First-principles data

According to rVV10, triclinic C4H5N3O2 (P1) has a calculated band gap of 2.01 eV.

At the B1WC level, YAlGeO5 (Pbam) shows a calculated band gap of 5.62 eV.

According to DFT-PBEsol, orthorhombic GaAlAsSb (Pmc21) (remark: doubtful: the gap is so narrow that the bands may be crossed or inverted) has a calculated band gap of 0.13 eV.

According to DFT (LDA), trigonal PbCdTe2 (P3m1) has a calculated band gap of 0.53 eV.

At the DFT-HSE06 level, tetragonal Sr2SnGeP4 (I-4) shows a calculated band gap of 1.57 eV.

According to WC, orthorhombic barium disilicide (Pnma) has a calculated band gap of 0.82 eV. In the lab, BaSi2 (Pnma) shows a band gap of 1.24 eV (diffuse reflectance).

At the DFT-r2SCAN level, rhombohedral ZnCdSe2 (R3m) shows a calculated band gap of 1.17 eV. Measurements on ZnCdSe2 (alloy, F-43m) find a band gap of 2.1 eV (experimental value quoted from Adachi's 2009 compilation).

According to DFT (LDA), rhombohedral carbon dioxide (CO2) (R-3c) has a calculated band gap of 6.37 eV.

At the LDA+SOC level, tetragonal tungsten digermanide (WGe2) (I4/mmm) shows a calculated band gap of 0.00 eV.

At the HSE06@PBE level, rhombohedral Tl3AsS3 (R3m) (+1.6% biaxial strain in the (0001) plane, other dimensions held) shows a calculated band gap of 1.43 eV.

According to r2SCAN50, tetragonal AgZnVO4 (I-4) has a calculated band gap of 7.28 eV.

At the DFT-HSE06 level, CrTe2 (C2/m) (spins parallel) shows a calculated band gap of 0.00 eV.